Computed values

| compound | symmetry | case | experiment | theory | remark | result |
|---|---|---|---|---|---|---|
| rhombohedral Bi2Te3 | R-3m | -3.6% uniaxial strain along [1-100], other dimensions held | - | GFN1-xTB (tight binding) | - | lowest optical phonon at the zone centre (negative if imaginary) 46.22 cm⁻¹ |
| W4V2CN5 | P3m1 | - | - | DFT (LDA) | - | theoretical band gap 0.00 eV |
| Hf2W3Mn | R-3m | on the lattice of Hf2Cr3Mn | - | DFT-PBEsol | - | density of states within about 0.2 eV of the Fermi level 0.629 states/eV per atom |
| Cd3STe2 | Cmc2_1 | - | - | DFT-PBEsol | - | formation energy -0.46 eV per atom |
| CaVPt2Sn | I-4m2 | - | - | DFT (r2SCAN) | - | density 9.979 g/cm³; mean distance to the nearest neighbour 2.724 Å; lattice constant a 4.149 Å; lattice constant c 11.60 Å; mean distance from the V site to its 8 nearest neighbours 2.779 Å |
| NbWMo2Si8 | Pmmm | - | - | PET-OMat-S (machine-learned potential) | - | lowest optical phonon at the zone centre (negative if imaginary) 149.3 cm⁻¹ |
| ordered V3W0.5Mo0.5 | P4/mmm | - | - | DFT-PBEsol | - | volume 13.5 Å³ per atom |
| CoAl4 | I4/m | - | - | DFT-PBEsol | without LO-TO splitting | highest zone-center phonon 396 cm⁻¹ |
| In4GaAsSb4 | R3m | at 3 GPa | - | BLYP | - | density of states within about 0.2 eV of the Fermi level 0.044 states/eV per atom |
| YLu3Zr2P6 | Amm2 | - | - | PET-OMAD-S (machine-learned potential) | without LO-TO splitting | highest zone-center phonon 339 cm⁻¹ |
| Mg3ZnO2S2 | C2 | - | - | DFT (r2SCAN) | - | electron effective mass 0.27 electron masses |
| ZrNi4Sn | F-43m | - | - | BEEF-vdW | - | formation energy -0.37 eV per atom |
| CrAg5 | Cmmm | - | - | DFT (r2SCAN) | - | density of states within about 0.4 eV of the Fermi level 0.276 states/eV per atom; highest zone-centre vibration of the computed cell 186.6 cm⁻¹; largest spin moment on one atom 4.119 μB |
| PdCuZnAl | F-43m | - | - | PET-OMat-S (machine-learned potential) | - | shear modulus (Hill average) 34.46 GPa; Young's modulus (Hill average) 95.09 GPa; elastic constant C11 144.4 GPa; elastic constant C12 125.6 GPa; elastic constant C44 75.59 GPa; Poisson's ratio (Hill average) 0.380 |
| GaBNP | Pmc2_1 | -3.6% uniaxial strain along [100] | - | PBEsol on HSE06 bands+SOC | - | electron mobility at 300 K (mean over directions) 364.0 cm²/(V s); electron mobility at 300 K (along the stress) 255.2 cm²/(V s); electron mobility at 300 K (across the stress, on average) 418.4 cm²/(V s); hole mobility at 300 K (mean over directions) 190.8 cm²/(V s); hole mobility at 300 K (along the stress) 449.3 cm²/(V s); hole mobility at 300 K (across the stress, on average) 61.58 cm²/(V s) |
| Na2ScO6Br | R-3 | - | - | hybrid DFT (HSE06) | - | lowest optical phonon at the zone centre (negative if imaginary) 73.05 cm⁻¹ |
| KRbO | P4/nmm | - | - | DFT (r2SCAN) | - | volume 23.7 Å³ per atom |
| Ta2TiNb3 | R-3m | - | - | DFT-PBEsol | - | lowest optical phonon at the zone centre (negative if imaginary) 122.6 cm⁻¹ |
| NaLiSrSiO4 | I-4 | -2% biaxial strain in the (001) plane | - | AM05 | - | theoretical band gap 4.76 eV |
| CaBiS2Br | C2/m | +3% biaxial strain in the (010) plane, other dimensions held | - | GW (G₀W₀@PBE) | - | theoretical smallest direct gap 3.198 eV |
| magnesium selenide (MgSe) | R3m | - | MgSe (zinc blende, F-43m): band gap 4.05 eV (300 K) | DFT (r2SCAN) | - | theoretical band gap 3.35 eV |
| Ba2CaAl | P4/mmm | on the lattice of Sr2CaAl | - | hybrid DFT (HSE06) | - | density of states within about 0.2 eV of the Fermi level 0.649 states/eV per atom |
| InGa4AsP4 | R3m | - | - | hybrid DFT (HSE06) | - | volume 21.9 Å³ per atom |
| TiSi | P4/mmm | on the lattice of TiAl | - | DFT (r2SCAN) | - | density of states within about 0.2 eV of the Fermi level 0.538 states/eV per atom; Drude plasma energy (mean over directions) 5.230 eV; Drude plasma energy (in the basal plane) 5.398 eV; Drude plasma energy (along c) 4.875 eV; resistivity times mean free path, ρλ (mean over directions) 10.94 10⁻¹⁶ Ω m²; resistivity times mean free path, ρλ (in the basal plane) 10.54 10⁻¹⁶ Ω m² |
| LaMgAuAg | R3m | - | - | HSEsol | - | density of states within about 0.2 eV of the Fermi level 0.581 states/eV per atom; mean Fermi velocity 6.042 10⁵ m/s |
| CsK2InCl4 | P2/m | - | - | DFT (r2SCAN) | doubtful | hole mass (harmonic mean over directions) 2.803 m_e |
| KCuSe | P-6m2 | - | KCuSe (P63/mmc): volume 24.06 Å³/atom (diffraction) | DFT-PBEsol | - | volume 23.4 Å³ per atom |
| orthorhombic nickel monosilicide | Pnma | - | band gap 0 eV (metallic, no gap) | HSE03 | - | theoretical band gap 0.00 eV |
| Pd4Te3Se5 | P3m1 | - | - | DFT-PBEsol | - | bulk modulus 75 GPa |
| PNO | I2_12_12_1 | +0.8% uniaxial strain along [100] | - | hybrid DFT (HSE06) | - | theoretical band gap 6.76 eV |
| Zr2TiGeO8 | Pmmm | - | - | SOGGA11-X | doubtful: it includes the strain energy of another functional's geometry | energy of mixing from Zr3GeO8 and Ti3GeO8 in the Pmmm structure 51.31 meV/atom |
| BaSrW2O8 | I-4m2 | - | - | hybrid DFT (HSE06) | - | theoretical band gap 6.12 eV |